First-principles data

Q: What does HSE06@PBE give for YLaMgO4 (I4mm)?
A: The computed E_g is 4.52 eV.

Q: What does GLLB-SC give for Ag2HgI4 (I-4) (+2.4% biaxial strain in the (001) plane, other dimensions held)?
A: The computed E_g is 2.24 eV.
As measured, Ag2HgI4 (I-4) has a band gap of 2.45 eV (nanostructure, diffuse reflectance).

Q: What does HSEsol give for ordered ReS0.5Te1.5 (P-3m1)?
A: The computed E_g is 0.00 eV.

Q: What does TPSS give for SnO2 (Fd-3m)?
A: The computed E_g is 1.51 eV.
When SnO2 (P42/mnm) is measured, the band gap is 3.6 eV (bulk).

Q: What does HSE06 give for Ti3CaBa2O9 (P-3m1)?
A: The computed E_g is 3.26 eV.

Task: estimate the PBE+rVV10L result for WVN2 (Pmm2) (-2.4% uniaxial strain along [001]).
Answer: computed E_g 0.00 eV

Task: estimate the PW91 result for CoIr (R-3m) (remark: not the ground state).
Answer: computed E_g 0.00 eV

Q: What does GFN1-xTB (tight binding) give for SbB7N8 (Amm2)?
A: The computed E_g is 0.00 eV.

Task: estimate the LDA result for ordered WS1.2Se0.8 (Cm) (-1.6% biaxial strain in the (001) plane).
Answer: computed E_g 0.94 eV

Q: What does optB88-vdW give for ScBaO2I (Cmcm)?
A: The computed E_g is 2.94 eV.

Q: What does LDA give for ordered PbS0.5Se0.5 (Imma)?
A: The computed E_g is 0.32 eV.
In the lab, PbS0.5Se0.5 (alloy, Fm-3m) shows a band gap of 0.33 eV (300 K).

Q: What does GW (G0W0@PBE) give for Al2SeS (P-6m2) (on the lattice of Ga2SeS)?
A: The computed E_g is 1.93 eV.